Within r2SCAN+rVV10, ordered VSe<sub>0.25</sub>S<sub>1.75</sub> [P6<sub>3</sub>mc] is found to have a largest site-resolved magnetic moment of 0.95 μB, a spontaneous magnetization of 0.00 T and a min(E<sub>non</sub>-FM) − E<sub>FM</sub> of -1 meV per magnetic atom. FeB<sub>2</sub>O<sub>3</sub>F<sub>2</sub> [P2/c] was studied in r2SCAN+U (remark: the magnetic order is undecided), where its largest site-resolved magnetic moment equals 3.45 μB, its spontaneous magnetization equals 0.60 T and its min(E<sub>non</sub>-FM) − E<sub>FM</sub> equals 0.0 meV per magnetic atom. Within r2SCAN+rVV10, RbOsCl6 [C2/c] is found to have a largest site-resolved magnetic moment of 1.61 μB, a spontaneous magnetization of 0.00 T and a min(E<sub>non</sub>-FM) − E<sub>FM</sub> of -21 meV per magnetic atom. UBa<sub>3</sub>Sb<sub>3</sub> [R3c] was studied in GGA-PBE, where its largest site-resolved magnetic moment equals 2.64 μB, its spontaneous magnetization equals 0.00 T, its magnitude of the spin polarisation P at the Fermi energy equals 0.0 % and its min(E<sub>non</sub>-FM) − E<sub>FM</sub> equals -30 meV per magnetic atom. Ti<sub>6</sub>O<sub>11</sub> [C2/m] was studied in r²SCAN (remark: the magnetic order is undecided), where its largest site-resolved magnetic moment equals 0.32 μB, its spontaneous magnetization equals 0.12 T, its magnitude of the spin polarisation P at the Fermi energy equals 99 % and its min(E<sub>non</sub>-FM) − E<sub>FM</sub> equals 3 meV per magnetic atom. Cr<sub>3</sub>KS<sub>5</sub> [C2/m] was studied in r²SCAN (remark: the magnetic order is undecided), where its largest site-resolved magnetic moment equals 2.79 μB, its spontaneous magnetization equals 0.40 T and its min(E<sub>non</sub>-FM) − E<sub>FM</sub> equals -30 meV per magnetic atom. AuMnCsSe<sub>2</sub> [Cmme] was studied in r2SCAN+rVV10, where its largest site-resolved magnetic moment equals 4.17 μB, its spontaneous magnetization equals 0.00 T and its min(E<sub>non</sub>-FM) − E<sub>FM</sub> equals -187 meV per magnetic atom. Ni7Cu3Te2 [P-4m2] was studied in GGA-PBE, where its largest site-resolved magnetic moment equals 0.23 μB, its spontaneous magnetization equals 0.00 T, its magnitude of the spin polarisation P at the Fermi energy equals 0.0 % and its min(E<sub>non</sub>-FM) − E<sub>FM</sub> equals 0.0 meV per magnetic atom. VCo<sub>3</sub>Se<sub>4</sub> [R3m] was studied in r²SCAN, where its largest site-resolved magnetic moment equals 1.80 μB, its spontaneous magnetization equals 0.00 T and its min(E<sub>non</sub>-FM) − E<sub>FM</sub> equals -16.8 meV per magnetic atom. CsTiCl4 [Amm2] was studied in r2SCAN+U+rVV10, where its largest site-resolved magnetic moment equals 0.81 μB, its spontaneous magnetization equals 0.00 T and its min(E<sub>non</sub>-FM) − E<sub>FM</sub> equals -19 meV per magnetic atom. LiGe2VO6 [C2/c] was studied in r2SCAN+U, where its largest site-resolved magnetic moment equals 1.51 μB, its spontaneous magnetization equals 0.00 T and its min(E<sub>non</sub>-FM) − E<sub>FM</sub> equals -24 meV per magnetic atom. When LiGe2VO6 (P21/c) is measured, the ordered moment is 1.14 μB (for V, roughly, by neutron diffraction). CrWO4 [Cmmm] was studied in r2SCAN+U, where its largest site-resolved magnetic moment equals 2.47 μB, its spontaneous magnetization equals 0.73 T and its min(E<sub>non</sub>-FM) − E<sub>FM</sub> equals 12 meV per magnetic atom. Within r²SCAN, Ir<sub>3</sub>FeSc<sub>2</sub> [P6<sub>3</sub>/mmc] is found to have a largest site-resolved magnetic moment of 2.99 μB, a spontaneous magnetization of 0.00 T, a magnitude of the spin polarisation P at the Fermi energy of 0.0 % and a min(E<sub>non</sub>-FM) − E<sub>FM</sub> of -58.3 meV per magnetic atom. Within r²SCAN, FeMnH<sub>2</sub> [P4/mmm] is found to have a largest site-resolved magnetic moment of 2.79 μB, a spontaneous magnetization of 2.31 T, a magnitude of the spin polarisation P at the Fermi energy of 44 % and a min(E<sub>non</sub>-FM) − E<sub>FM</sub> of 42 meV per magnetic atom. Within r²SCAN, Co<sub>2</sub>TeO<sub>6</sub> [P2<sub>1</sub>2<sub>1</sub>2] is found to have a largest site-resolved magnetic moment of 2.89 μB, a spontaneous magnetization of 0.00 T and a min(E<sub>non</sub>-FM) − E<sub>FM</sub> of -64 meV per magnetic atom. CoNiAgF<sub>6</sub> [Cccm] was studied in r2SCAN+U, where its largest site-resolved magnetic moment equals 3.09 μB, its spontaneous magnetization equals 0.00 T and its min(E<sub>non</sub>-FM) − E<sub>FM</sub> equals -142.1 meV per magnetic atom.